Calculated properties

orthorhombic RbBi2F7 (space group Pmmn, No. 59) was studied in DFT-PBEsol, where its formation energy equals -2.52 eV/atom.
Within DFT-r2SCAN, tetragonal ZrCd (space group P4/nmm, No. 129) is found to have a formation energy of -0.14 eV/atom.
Within DFT-r2SCAN, rhombohedral Li2MgIn2 (space group R-3m, No. 166) is found to have a formation energy of -0.26 eV/atom.
Within DFT-r2SCAN, monoclinic Th2AsO3 (space group C2/m, No. 12) is found to have a formation energy of -3.42 eV/atom.
Within r²SCAN+rVV10, monoclinic NaAlS2 (space group Cc, No. 9) is found to have a formation energy of -1.42 eV/atom.
Within DFT-r2SCAN, tetragonal NiCuZn (space group I4mm, No. 107) is found to have a formation energy of -0.10 eV/atom.
trigonal TaHS (space group P-3m1, No. 164) was studied in DFT-r2SCAN, where its formation energy equals -0.66 eV/atom.
Ba2CoCrO6 (space group Fm-3m) was studied in r²SCAN+U, where its formation energy equals -2.22 eV/atom.
Within r²SCAN+rVV10, monoclinic Cs2NaSc3Hf2S10 (space group Cm, No. 8) is found to have a formation energy of -1.96 eV/atom.
orthorhombic Cs2OsO5 (space group Pnma, No. 62) was studied in DFT-PBEsol, where its formation energy equals -1.41 eV/atom.
hexagonal AgNbS2 (space group P6_3/mmc, No. 194) was studied in r²SCAN+rVV10, where its formation energy equals -0.95 eV/atom.
Within r²SCAN+rVV10, monoclinic BaPd2Bi2 (space group P2_1/m, No. 11) is found to have a formation energy of -0.71 eV/atom.
Within DFT-r2SCAN, hexagonal LiIn3 (space group P6_3/mmc, No. 194) is found to have a formation energy of -0.18 eV/atom.
tetragonal Hf2Pd (space group I4/mmm, No. 139) was studied in DFT-r2SCAN, where its formation energy equals -0.51 eV/atom.
Within r²SCAN+D4, I2O5 (space group Pbcn) is found to have a formation energy of -0.23 eV/atom. As measured, I2O5 (P21/c) has a formation enthalpy of -0.2341 eV/atom.
Within DFT-r2SCAN, tetragonal Mg2ZnWN4 (space group I-42m, No. 121) is found to have a formation energy of -0.82 eV/atom.
Within DFT-PBEsol, Li2CaSiO4 (space group I-42m) is found to have a formation energy of -2.75 eV/atom.
Within DFT-r2SCAN, monoclinic lithium tetrafluoroborate (LiBF4) (space group P2_1, No. 4) is found to have a formation energy of -3.18 eV/atom. Measurements on LiBF4 (P3121) find a formation enthalpy of -3.1756 eV/atom (298 K).
rhombohedral CsThAu4 (space group R-3m, No. 166) was studied in DFT-r2SCAN, where its formation energy equals -0.49 eV/atom.
Within r²SCAN+rVV10, B2 LuRh is found to have a formation energy of -1.02 eV/atom.
Within r²SCAN+rVV10, tetragonal AgAlSiTe4 (space group I-4, No. 82) is found to have a formation energy of -0.27 eV/atom.
Within DFT-r2SCAN, orthorhombic ZnGa2P3H3Se (space group Cmc2_1, No. 36) is found to have a formation energy of -0.35 eV/atom.
Within DFT-r2SCAN, hexagonal cobalt monogermanide (CoGe) (space group P6/mmm, No. 191) is found to have a formation energy of -0.06 eV/atom.
Bi2Te (space group P-3m1) was studied in DFT-r2SCAN, where its formation energy equals 0.01 eV/atom.
Within DFT-r2SCAN, tetragonal SrAl2Si2 (space group I4/mmm, No. 139) is found to have a formation energy of -0.29 eV/atom.
Within DFT-r2SCAN, wolframite-type scandium tantalate is found to have a formation energy of -3.49 eV/atom.
tetragonal BaMg2Si2 (space group I4/mmm, No. 139) was studied in DFT-r2SCAN, where its formation energy equals -0.40 eV/atom.
Within r²SCAN+rVV10, LiBeF3 (space group R-3) is found to have a formation energy of -3.35 eV/atom. In experiments on LiBeF3 (phase not stated), the formation enthalpy is -394.8 kcal/mol (298 K).
Within DFT-r2SCAN, orthorhombic ThFe2B6 (space group Immm, No. 71) (ISPIN = 1) is found to have a formation energy of -0.43 eV/atom.
tetragonal TcIr3PtBe3 (space group P4mm, No. 99) was studied in DFT-PBEsol, where its formation energy equals -0.56 eV/atom.
Within DFT-r2SCAN, Pd2CuH3 (space group Imm2) is found to have a formation energy of -0.03 eV/atom.
Within DFT-HSE06, trigonal BaInGeH (space group P3m1, No. 156) is found to have a formation energy of -0.51 eV/atom.